Task: estimate the DFT-PBEsol result for CrRu3 in Imm2.
Answer: atomic volume 13 Å³ per atom

Task: estimate the DFT-r2SCAN result for a sheet of Hf2ZrTiSe8.
Answer: ionisation energy 5.8 eV

Task: estimate the PBEsol+DMFT result for a (110)-oriented surface of Ta3V in Fm-3m (6.8 Å film).
Answer: computed E_gap 0.0 eV

Q: What does DFT (LDA) give for a (100) film of SrMg2Ag4 (about 11 Å thick (on the ordered crystal's own axes), with Pd for the outermost Ag)?
A: The workfunction is 4.0 eV.

Task: estimate the DFT-r2SCAN result for RuPd7Pt in Imm2 (remark: doubtful: the cells may be in different spin or electronic states, so their differences needn't come from the stated change).
Answer: mean distance to the closest neighbouring atom 2.739 Å, lattice parameter a 3.924 Å, length of lattice vector b 8.304 Å, lattice parameter c 8.311 Å, mean interatomic distance between platinum and its 12 nearest neighbouring atoms 2.777 Å and mean interatomic distance between palladium and its 12 nearest neighbouring atoms 2.773 Å

Q: What does MACE-MPA-0 (machine-learned potential) give for Mn substituting for Co (site 1 of 2) in Co2Si in Pnma (1 in 16)?
A: The energy of substitution is -0.1 eV.

Task: estimate the DFT-r2SCAN result for GeSi6C in Amm2.
Answer: density of states within about 0.4 eV of the Fermi energy 0.090 states/eV per atom

Q: What does BEEF-vdW give for a sheet of HgIrCl6 in C2 (1 layer) (remark: doubtful: it includes the strain energy of another functional's geometry)?
A: The heat of formation is -0.5 eV atom⁻¹.

Task: estimate the DFT-r2SCAN result for substitutional Ga on the Al site (site 2 of 3) in TaIr4Al5 in P4/mmm (1 in 20).
Answer: density of states within about 0.4 eV of the Fermi energy 0.242 states/eV per atom

Q: What does DFT (LDA) give for a (100)-oriented surface of HgSe (mercury selenide) in Pmn2_1 (7.9 Å film) (remark: doubtful: a label or description may not fit the structure that was computed)?
A: The ionisation energy is 5.2 eV.
Experiment gives HgSe (F-43m) an ionisation energy of 5.8 eV (photoelectric threshold).

Q: What does DFT-PBEsol give for a neutral Al-on-Sb antisite (site 7 of 7) in Ga7AlAsSb7 in R3m (48-atom cell, from the pure elements)?
A: The energy of formation is 1.5 eV.

Task: estimate the rigid-ion Morse (force field) result for Ca2MgO3 in P-3m1.
Answer: B0 130 GPa

Task: estimate the DFT-HSE06 result for SrS2 (strontium disulfide) in C2/c.
Answer: computed E_gap 2.5 eV
When SrS2 (C2/c) is measured, the band gap is 2.47 eV (nanostructure, diffuse reflectance).

Q: What does HSEsol give for substitutional W on the Sb site in SnSb2Te4 in R-3m (1 in 8)?
A: The computed largest gap near EF is 0.341 eV, the computed gap between the highest occupied and lowest unoccupied levels is 0.341 eV, the net spin magnetization integrated over the cell is 3 μB and the largest on-site spin moment is 2.046 μB.

Task: estimate the DFT (LDA) result for a neutral H interstitial in Ta6CoSn2 in P31m (27-atom cell, from the pure elements) (remark: doubtful: it includes the strain energy of another functional's geometry).
Answer: energy of formation -0.6 eV

Q: What does r2SCAN+SOC give for a (11-20)-oriented surface of KTlI2 in R-3m (9.8 Å film) (remark: doubtful: it includes the strain energy of another functional's geometry)?
A: The surface energy is 0.2 J/m^2.

Q: What does r2SCAN+SOC give for a neutral Ag vacancy in Ba2AgCu in P-1 (32-atom cell)?
A: The density of states within about 0.4 eV of the Fermi energy is 0.751 states/eV per atom.

Q: What does DFT-r2SCAN give for a neutral Ti-on-V antisite in Ti2V3Fe in R-3m (24-atom cell, from the pure elements)?
A: The energy of formation is 0.5 eV.

Q: What does DFT-PBEsol give for substitutional Bi on the Cu site in Cu3Au-type PdCu3 (1 in 24)?
A: The energy of substitution is 0.4 eV.

Task: estimate the DFT-r2SCAN result for substitutional Ge on the Sn site in BeSnPAs in I2_12_12_1 (1 in 8).
Answer: energy of substitution 0.1 eV

Task: estimate the DFT (LDA) result for the (11-20) surface of Pb2O3 in R-3 (8.6 Å film).
Answer: CBM depth below vacuum 5.3 eV

Q: What does HSEsol give for Ga2SiTe in I-42d?
A: The reciprocal of the direction-averaged inverse hole effective mass is 0.172 m₀.

Q: What does DFT-PBEsol give for a (110) film of ErPd2Sn (about 9 Å thick, with Li for the outermost Er)?
A: The largest on-site spin moment is 2.546 μB.

Task: estimate the DFT-HSE06 result for Cd2BiSbO6 in R3.
Answer: atomic volume 14 Å³ per atom

Task: estimate the PET-OMat-S (machine-learned potential) result for a neutral Co vacancy in CoTeBr in Cm (36-atom cell, from the pure elements) (remark: doubtful: it includes the strain energy of another functional's geometry).
Answer: energy of formation 1.0 eV

Task: estimate the r2SCAN+D3(BJ) result for ThSe2Cl2 in C2/m.
Answer: computed largest gap near EF 1.360 eV and computed gap between the highest occupied and lowest unoccupied levels 1.360 eV

Task: estimate the rev-vdW-DF2 result for Zr5TaRu8AlGa in P2/m.
Answer: density of states within about 0.4 eV of the Fermi energy 0.281 states/eV per atom

Task: estimate the DFT-HSE06 result for neutral antisite Ga on the Mg sublattice in Mg2Ga5 in I4/mmm (28-atom cell) (remark: doubtful).
Answer: density of states within about 0.4 eV of the Fermi energy 0.222 states/eV per atom

Q: What does DFT-HSE06 give for the (010) surface of VMo4 in C2/m (8.7 Å film) (remark: doubtful: it includes the strain energy of another functional's geometry)?
A: The surface energy is 3.2 J/m^2.

Q: What does DFT-r2SCAN give for a neutral As vacancy (site 5 of 5) in In2Ga2BAs5 in Cm (50-atom cell)?
A: The average outward movement of the atoms coordinating the defect site is -0.404 Å and the largest displacement of a host atom is 0.545 Å.

Q: What does WC give for a (010)-oriented surface of WMoSiGe3 in Cm (9.8 Å film)?
A: The density of states within about 0.2 eV of the Fermi energy is 0.560 states/eV per atom.

Q: What does DFT (LDA) give for a (11-20)-oriented surface of RuRhCoAl in P3m1 (5.4 Å film)?
A: The density of states within about 0.2 eV of the Fermi energy is 1.365 states/eV per atom, the spin polarisation in the vicinity of the Fermi level is -20.93 % and the largest on-site spin moment is 1.792 μB.